Simulation summary

Within r²SCAN+rVV10, monoclinic Li2TaNbO6 (lithium tantalum niobium oxide) (space group C2) is found to have a volume of 11.6 Å³ per atom.
Within rigid-ion Morse (force field), GeSi3O8 (space group P-4) (remark: doubtful) is found to have a volume of 17.9 Å³ per atom.
trigonal C3Si5 (space group P3m1) was studied in PET-OMAD-S (machine-learned potential), where its volume equals 11.6 Å³ per atom.
orthorhombic Pt-In-Ga compound Pt3In3Ga2 (space group Pmm2) was studied in DFT (PBEsol), where its volume equals 19.4 Å³ per atom.
monoclinic TiTaVSi6 (titanium tantalum vanadium silicide) (space group P2) was studied in AM05, where its volume equals 13.5 Å³ per atom.
Within DFT (PBE), tetragonal Hg2ZnN2 (mercury zinc nitride) (space group I4/mmm) is found to have a volume of 15.9 Å³ per atom.
orthorhombic CrMoO6 (chromium molybdenum oxide) (space group Imma) (under 4.5 GPa) was studied in r2SCAN meta-GGA, where its volume equals 13.0 Å³ per atom.
Within PET-MAD-S 1.6 (machine-learned potential), CdHgPb3Se5 (space group Imm2) is found to have a volume of 35.3 Å³ per atom.
Within SevenNet-l3i5 (machine-learned potential), cubic antiperovskite Ca3AuN is found to have a volume of 22.7 Å³ per atom. In experiments on it, the volume is 22.42 Å³/atom (diffraction).
Within PBE+D3(BJ), orthorhombic ZrTe5 (zirconium telluride) (space group Cmcm) (+2% axial strain in the [100] direction) is found to have a volume of 32.5 Å³ per atom.
TiHfO4 (space group Pnc2) was studied in DFT (PBEsol), where its volume equals 11.1 Å³ per atom.
Zr3Cu (space group Pm-3m) (-0.5% uniaxial strain along [111]) was studied in DFT (PBEsol), where its volume equals 19.2 Å³ per atom.
Within MACE-MPA-0 (machine-learned potential), trigonal ordered Mg0.5Zn0.5O (space group P3m1) (P3m1 ordering, 17% unlike pairs) is found to have a volume of 12.3 Å³ per atom.
rhombohedral ordered AlP0.5As0.5 (space group R3m) (under 1 GPa) was studied in DFT (PBE), where its volume equals 21.9 Å³ per atom.
tetragonal Ni2PCl (space group P-4m2) (biaxially strained by +3% in the (001) plane) was studied in WC, where its volume equals 15.3 Å³ per atom.
Within DFT (PBEsol), tetragonal Sc-Zn-Pb compound Sc2ZnPb (space group P4/mmm) (+1.5% axial strain in the [100] direction) is found to have a volume of 20.6 Å³ per atom.
Within DFT (PBE), tetragonal BaPbZr2O6 (barium lead zirconium oxide) (space group P4/mmm) (biaxially strained by -0.5% in the (001) plane) is found to have a volume of 14.8 Å³ per atom.
Within DFT (PBEsol), trigonal ordered In0.5Ga0.5P (space group P3m1) is found to have a volume of 22.6 Å³ per atom.
Within r2SCAN meta-GGA, SnGe (space group Pmna) (+1% biaxial strain in the (001) plane) is found to have a volume of 29.0 Å³ per atom.
Within PET-OMat-S (machine-learned potential), monoclinic Hf2ZrCN2 (space group C2) (chemically ordered, Imm2) is found to have a volume of 12.1 Å³ per atom.
cubic Rb2SiF6 (+0.5% axial strain in the [001] direction) was studied in r2SCAN meta-GGA, where its volume equals 16.5 Å³ per atom.
Within PBE+D3(BJ), trigonal Hf3SnS8 (hafnium tin sulfide) (space group P-3m1) (biaxially strained by +3% in the (0001) plane) is found to have a volume of 22.8 Å³ per atom.
B2 TiZn (space group Pm-3m) was studied in DFT (PBE), where its volume equals 15.7 Å³ per atom.
CsCl-type YCu was studied in r2SCAN meta-GGA, where its volume equals 20.8 Å³ per atom.